First-principles data

Zr substituting for Y in rock-salt YP [Fm-3m] (25% Zr) was studied in PBEsol, where its N(E) within ~0.4 eV of E$_{F}$ equals 0.214 states/eV per atom.
The (010) surface of IrNiGe2 [P21/m] (7.2 Å film) was studied in r2SCAN, where its vacuum work function equals 4.77 eV.
TaW3Mo2 [Cm] was studied in r2SCAN, where its formation energy per atom equals -0.08 eV per atom.
The (10$\bar{1}$0) facet of Cu$_{2}$InAlO$_{4}$ [P$\bar{3}$m1, no. 164] (film 10.6 angstroms in thickness) was studied in PBEsol, where its surface energy equals 0.54 J/m^2.
Within PBE, the (11$\bar{2}$0) facet of Ca$_{2}$P [R$\bar{3}$m, no. 166] (film 6.2 angstroms in thickness) is found to have a mean nearest-neighbour (NN) spacing of 2.748 Å, a slab thickness d between the centres of the outermost atoms of 4.301 Å and a minimum distance between any two atoms of 2.707 Å.
The (100) facet of Ga$_{3}$Al$_{2}$AsSb$_{4}$ [Imm2, no. 44] (film 4.3 angstroms in thickness) was studied in PBEsol, where its valence band maximum below the vacuum level equals 4.94 eV.
A sheet of CuSnO2 [P4mm] (2 layers) was studied in PBE+D3(BJ) (remark: doubtful), where its N(E) within ~0.2 eV of E$_{F}$ equals 0.276 states/eV per atom.
Sc$_{3}$In$_{2}$GaN$_{6}$ [P3m1, no. 156] was studied in PBEsol, where its electron band mass equals 0.26 m0.
A free-standing 2D crystal of monoclinic Sb₄SSeTe₄ [Cm, #8] (1 monolayer) was studied in LDA (remark: doubtful), where its conduction band minimum below the vacuum level equals 4.89 eV.
Within PBEsol, the (001) facet of TaW$_{6}$ [C2/m, no. 12] (film 21.0 angstroms in thickness) is found to have a mean nearest-neighbour (NN) spacing of 2.693 Å, a slab thickness d between the centres of the outermost atoms of 19.67 Å and a minimum distance between any two atoms of 2.590 Å.
KRbHfCl$_{6}$ [F$\bar{4}$3m, no. 216] was studied in HSE06 (remark: doubtful: it includes the strain energy of another functional's geometry), where its mixing enthalpy with respect to Fm$\bar{3}$m Rb$_{2}$HfCl$_{6}$ and Fm$\bar{3}$m K$_{2}$HfCl$_{6}$ equals 0.739 meV/atom.
Within PBEsol, Ru2PtNi2Al5 [P4/mmm] (remark: without LO-TO splitting) is found to have a highest-frequency Γ mode without LO–TO splitting of 383 cm^-1.
The (11$\bar{2}$0) facet of Hg$_{2}$ZnS$_{2}$Se [P3m1, no. 156] (film 4.2 angstroms in thickness) was studied in r2SCAN+D3(BJ)-ATM, where its valence band maximum below the vacuum level equals 5.97 eV.
HgS (mercuric sulfide) [P6$_{3}$mc, no. 186] was studied in PBE, where its a-axis lattice constant equals 4.237 Å and its unit cell dimension c equals 20.77 Å.
The point defect $\mathrm{La_{Bi}}$ (site 2 of 2) in PbBi$_{2}$SnO$_{6}$ [R3, no. 146] (1 of 8 replaced) was studied in LDA (remark: doubtful), where its unit cell dimension c equals 14.40 Å, its doped-site bond distance d$_{avg}$, averaged over the 6 nearest neighbours equals 2.502 Å and its atomic volume change ΔΩ/Ω$_{0}$ equals -1.059 %.
tetragonal caesium superoxide [I4/mmm, no. 139] was studied in SevenNet-0 (machine-learned potential), where its formation energy per atom equals -0.91 eV per atom. In the lab, CsO2 (I4/mmm) shows a formation enthalpy of -297 kJ/mol (298 K).
Within PBE, the (010) facet of Ta$_{2}$O$_{5}$ (tantalum(V) oxide) [Cmmm, no. 65] (film 6.6 angstroms in thickness) is found to have a conduction band minimum below the vacuum level of 3.66 eV. As measured, Ta2O5 (phase not stated) has an electron affinity of 3.3 eV.
antifluorite lithia was studied in vdW-DF-cx, where its formation energy per atom equals -1.94 eV per atom. When it is measured, the formation enthalpy is -2.058 eV/atom (fluorite type, 298 K).
Li$_{4}$Zn$_{2}$SiGeO$_{8}$ [Pm, no. 6] was studied in PBEsol, where its volume equals 10.4 Å³ per atom.
ordered In$_{0.4}$Al$_{0.6}$As [Imm2, no. 44] was studied in r2SCAN (remark: doubtful: it includes the strain energy of another functional's geometry), where its formation energy per atom equals -0.52 eV per atom.
Within LDA, the (11$\bar{2}$0) facet of ordered Ta$_{0.5}$Nb$_{0.5}$N [P$\bar{6}$m2, no. 187] (film 4.4 angstroms in thickness) is found to have a surface energy of 3.54 J/m^2.
Within HSEsol, the point defect $\mathrm{Ga_{Mg}}$ (site 5 of 5) in CaMg$_{5}$Te$_{6}$ [Cm, no. 8] (Ga doping level: 10%) is found to have a calculated max. energy gap near E$_{F}$ of 1.566 eV and a calculated energy gap between occupied and unoccupied states of 0.000 eV.
Within PBEsol, the neutral point defect $\mathrm{V_{Ge}}$ in rutile germanium oxide (O-rich environment, 48 atoms per supercell) is found to have a defect formation enthalpy ΔH$_{f}$ of 6.67 eV.
Within vdW-DF-cx, the (11-20) surface of delafossite CuInO2 [R-3m] (6.7 Å film) is found to have a valence band maximum below the vacuum level of 4.80 eV.
The (11$\bar{2}$0) facet of Sn$_{2}$GeSeTe$_{2}$ [P3m1, no. 156] (film 6.4 angstroms in thickness) was studied in LDA, where its conduction band minimum below the vacuum level equals 4.41 eV.
The neutral point defect $\mathrm{Ge_{Si}}$ in ordered Sn$_{0.375}$Si$_{0.125}$Ge$_{0.5}$ [P3m1, no. 156] (supercell size: 32 atoms) was studied in r2SCAN+rVV10, where its calculated energy gap between occupied and unoccupied states equals 0.000 eV.
Within PBEsol, the (110) surface of Cu [Fm-3m] (7.6 Å film) is found to have a surface energy of 1.91 J/m^2. When Cu (Fm-3m) is measured, the mean surface energy is 1.67 J/m².
The (11$\bar{2}$0) facet of ordered Mg$_{0.25}$Zn$_{0.75}$O [P3m1, no. 156] (film 4.9 angstroms in thickness) was studied in vdW-DF-C09 (remark: doubtful: it includes the strain energy of another functional's geometry), where its surface energy equals 1.53 J/m^2.
Within r2SCAN+rVV10, S substituting for N (site 3 of 4) in alpha-Si3N4 [P31c] (1 in 16) is found to have a calculated max. energy gap near E$_{F}$ of 2.439 eV and a calculated energy gap between occupied and unoccupied states of 1.130 eV. Measurements on undoped Si3N4 (P31c) find an optical gap of 5.6 eV (powder, diffuse reflectance edge).
The point defect $\mathrm{Ni_{Cu}}$ in Be$_{2}$Cu [Fd$\bar{3}$m, no. 227] (1 of 8 replaced) was studied in r2SCAN, where its N(E) within ~0.4 eV of E$_{F}$ equals 0.173 states/eV per atom.
The (010) surface of Cd2SnO4 [Pbam] (10.0 Å film) was studied in MACE-MPA-0 (machine-learned potential), where its surface energy equals 0.80 J/m^2.
MoW$_{2}$Al [Imm2, no. 44] was studied in r2SCAN, where its mean nearest-neighbour (NN) distance of tungsten for a coordination number of 8 equals 2.709 Å.